Crystal	Space group	Case	Method	Remark	Result	expt.
CaGeIn2O6	R-3	-	HSE06	-	calculated Eg^dir 4.047 eV	-
AlAs2Ga	Cm	-	PBE0@PBE	-	calculated Eg^dir 2.347 eV	-
magnesium oxide	P3m1	fixed ZnO cell	HSE06	-	calculated Eg^dir 5.264 eV; median optical excitation energy 11.30 eV	unstrained MgO (magnesia, Fm-3m): band gap 7.8 eV
niobium pentoxide	P-1	-	HSE06+D3	-	calculated Eg^dir 4.568 eV; harmonic average of the effective mass of holes over crystal directions 1.001 m0	Nb2O5 (orthorhombic, Pbam): band gap 3.5 eV
indium(III) telluride	I4_1md	-	r2SCANh	-	calculated Eg^dir 2.179 eV	In2Te3 (F-43m): smallest direct gap 1.14 eV (298 K)
HgCd2Te3	Cm	on the lattice of HgZn2Te3	PBEsol	-	calculated Eg^dir 0.508 eV	-
sulfur	P3_221	+3% (11-20) biaxial strain	rev-vdW-DF2	doubtful: it relaxed to a cell whose proportions differ from the given one's by over 8%	calculated Eg^dir 1.626 eV	-
Ge4SeTe3	Cm	strained +3.6% in shear between [010] and [001]	PBEsol	-	calculated Eg^dir 0.250 eV	-
C2H8N4O3	P21/c	at 0.5 GPa	HSE06+D3(BJ)	-	calculated Eg^dir 7.071 eV	-
silicon diselenide	C2/c	-	r2SCAN0	-	calculated Eg^dir 2.639 eV	-
Au2PbSe4Si	I222	fixed BaAu2SiSe4 cell	MS0	-	calculated Eg^dir 0.739 eV	-
orthorhombic inverse perovskite OSiSr3	-	strained +2.25% in shear between [010] and [001]	PBEsol0	-	calculated Eg^dir 1.337 eV	OSiSr3 (Pnma): optical gap 0.84 eV (from a Tauc plot for a direct gap, at room temperature, by diffuse reflectance, on a pressed powder)
AsAu2GaSe4	I-4	fixed Ag2GaAsSe4 cell	HSE06	-	calculated Eg^dir 1.359 eV; median optical excitation energy 3.308 eV	-
Be4CdS3Te2	Imm2	-	M06-SX	-	calculated Eg^dir 2.203 eV	-
HgMgSe2	R3m	fixed HgMgS2 cell	HSE06@PBE	-	calculated Eg^dir 1.420 eV	-
BCdCl2CsO3Zn	R3	P = 1 GPa	LDA	-	calculated Eg^dir 3.567 eV	-